{"compound": "FrAlS2", "space_group": "C2/c", "method": "r2SCAN+rVV10", "electron mass (at 20° from the normal to the ab plane) [m_e]": 0.26, "electron mass (at 9° from [10−1]) [m_e]": 0.32, "electron mass (along b) [m_e]": 0.34}
{"compound": "Sc2Ga3Sn3", "space_group": "Pmmm", "method": "DFT-r2SCAN", "elastic constant (C44) [GPa]": 11.3, "elastic constant (C55) [GPa]": 16.1, "elastic constant (C66) [GPa]": 35.5}
{"compound": "Cr₃Ni₂Rh₆", "space_group": "P1̄, no. 2", "method": "DFT-r2SCAN", "mean Bader charge (Cr) [e]": 0.87, "mean Bader charge (Ni) [e]": -0.07, "mean Bader charge (Rh) [e]": -0.41}
{"compound": "Ag₄Au₄Bi", "space_group": "I4/mmm, no. 139", "method": "DFT-r2SCAN", "resistivity times mean free path along worst axis [×10⁻¹⁶ Ω m²]": 14.3}
{"compound": "CaLaPtSi₃", "space_group": "Fmmm, no. 69", "method": "DFT-r2SCAN", "states at the Fermi level per eV per atom of its element (Ca 3d)": 0.16, "states at the Fermi level per eV per atom of its element (La 5d)": 0.29, "states at the Fermi level per eV per atom of its element (La 4f)": 0.047, "states at the Fermi level per eV per atom of its element (Pt 5d)": 0.084, "states at the Fermi level per eV per atom of its element (Si 3p)": 0.15}
{"compound": "KAu5", "space_group": "P6/mmm", "method": "DFT-r2SCAN", "mean Bader basin volume (K) [Å³]": 18.7, "mean Bader basin volume (Au) [Å³]": 21.9}
{"compound": "LiAlSiO₄·H₂O", "space_group": "Pna2₁, no. 33", "method": "r2SCAN shifted to the HSE06 gap", "refractive index at long wavelengths": 1.51, "electronic permittivity": 2.27, "refractive index at 589 nm": 1.52, "birefringence at long wavelengths": 0.022, "birefringence at 589 nm": 0.022, "Abbe number": 80}
{"compound": "K3Na2TlF6", "space_group": "C2/m", "method": "DFT-r2SCAN", "electron density of states mass [m_e]": 5.2, "effective density of conduction states at 300 K [per cm³]": 3e+20, "distance to the next conduction band [eV]": 0.91, "hole mass [m_e]": 3.5, "hole density of states mass [m_e]": 6.5, "effective density of valence states at 300 K [per cm³]": 4.1e+20}
{"compound": "LiMnPO4", "space_group": "Pnma", "method": "DFT-HSE06", "calculated band gap [eV]": 5.3}
{"compound": "Li₂SbBS₄", "space_group": "Pmn2₁, no. 31", "method": "DFT-r2SCAN", "electron effective mass [electron masses]": 0.47}
{"compound": "Sc₃Se₂S", "space_group": "Immm, no. 71", "method": "DFT-r2SCAN", "plasma frequency [eV]": 4.40, "rms Fermi velocity [×10⁵ m/s]": 5.38, "resistivity times mean free path [×10⁻¹⁶ Ω m²]": 14.7, "lowest plasma frequency [eV]": 2.33, "highest plasma frequency [eV]": 5.79, "resistivity times mean free path along best axis [×10⁻¹⁶ Ω m²]": 8.86}
{"compound": "BaZnAsF", "space_group": "P4/nmm, no. 129", "method": "DFT-r2SCAN", "bulk over shear modulus": 1.78, "longitudinal sound speed [km/s]": 4.11, "transverse sound speed [km/s]": 2.33, "mean sound speed [km/s]": 2.59, "Debye temperature [K]": 277, "minimum lattice thermal conductivity [W/(m K)]": 0.63, "measured": "Debye temperature = 292 K (polycrystal, calorimetric, T^3 term of the low-temperature specific heat)"}